PBEsol predicts that WTiNb2C4 (Pmm2) has a formation energy of -0.2 eV per atom.
PET-OMAD-S (machine-learned potential) gives Al<sub>5</sub>N<sub>6</sub>Sc (P3m1) ((0001) in-plane biaxial strain of +1.5%) a mean lattice thermal conductivity at 300 K of 93.74 W/(m K), a lattice thermal conductivity across the c axis at 300 K of 116.6 W/(m K), a lattice thermal conductivity along the c axis at 300 K of 48.10 W/(m K) and a mean lattice thermal conductivity at 300 K with a single isotope of each element of 93.82 W/(m K).
PET-MAD-S 1.6 (machine-learned potential) gives AgAl<sub>2</sub>AuO<sub>4</sub> (P-6m2) an elastic constant C44 of 25.39 GPa and a Poisson's ratio (Hill average) of 0.323.
PBEsol+U predicts that F<sub>6</sub>NiTl (R-3) has a net magnetic moment of 0.1 μB per atom.
As measured, AlN (Fm-3m) has a = 4.045 Å (rock-salt (B1), X-ray powder diffraction). As measured, AlN (wurtzite, P63mc) has a density of 3.25 g/cm³ (300 K). r2SCAN gives AlN (Fm-3m) a lattice constant a of 4.038 Å, a density of 4.136 g/cm³, a mean distance to the nearest neighbour of 2.019 Å, a shortest distance from N to its first shell of neighbours of 2.019 Å and a longest distance from N to its first shell of neighbours of 2.019 Å.
PBEsol predicts that ordered HfTa<sub>0.5</sub>Nb<sub>1.5</sub>N<sub>3</sub> (R32) has a formation energy of -1.5 eV per atom.
Experimentally, KTa0.5Nb0.5O3 (alloy) has a static permittivity of 290 (at 12.5 GHz, 350 nm film on R-plane sapphire, resonant cavity). r2SCAN predicts that ordered KTa<sub>0.5</sub>Nb<sub>0.5</sub>O<sub>3</sub> (Imm2) ((010) in-plane biaxial strain of +2%, no out-of-plane cell relaxation) has a static dielectric constant of 63.
r2SCAN gives HfSi<sub>6</sub>TaZr (P2) (in the HfTaVSi<sub>6</sub> lattice) a mean distance to the nearest neighbour of 2.550 Å and a mean distance from the Zr site to its 10 nearest neighbours of 2.695 Å.
HSE06 gives Al4SbBi3 (P-43m) an elastic constant C44 of 35.94 GPa, a Poisson's ratio (Hill average) of 0.255, a longitudinal speed of sound in a polycrystal of 3.887 km/s, a transverse speed of sound in a polycrystal of 2.230 km/s and an elastic Debye temperature of 234.0 K.
PET-OMat-S (machine-learned potential) predicts that Co<sub>2</sub>GaGe<sub>2</sub> (P-3m1) has a formation energy of -0.2 eV per atom.
EAM (force field) predicts that Au<sub>5</sub>Pt (C2/m) has a volume of 18 Å³ per atom.
When CsI (Pm-3m) at ambient pressure is measured, the volume is 47.62 Å³/atom (diffraction). LDA predicts that CsCl-type caesium iodide (at 0.5 GPa) has a volume of 42 Å³ per atom.
TPSS gives Mg<sub>3</sub>BN<sub>3</sub> (magnesium boronitride) (P4/mmm) ((001) in-plane biaxial strain of +3%) an energy relative to the unstrained cell of 14.78 meV/atom and a mean in-plane stress, positive in tension of 6.962 GPa.
r2SCAN predicts that AuC<sub>2</sub>STi<sub>4</sub> (P-6m2) has a resistivity from phonons at 300 K (in the basal plane) of 64.16 μΩ cm, a resistivity from phonons at 300 K (along c) of 92.10 μΩ cm, an electron-phonon coupling constant λ of 1.577 and an electrons' mean free path at 300 K of 3.072 nm.
PBEsol gives ordered Mg<sub>0.5</sub>Cd<sub>0.5</sub>SiAs<sub>2</sub> (I-4) an elastic Debye temperature of 302.8 K.
r2SCAN gives F<sub>4</sub>O<sub>3</sub>SeY<sub>4</sub> (I4mm) a highest zone-centre vibration of the computed cell of 490.8 cm⁻¹.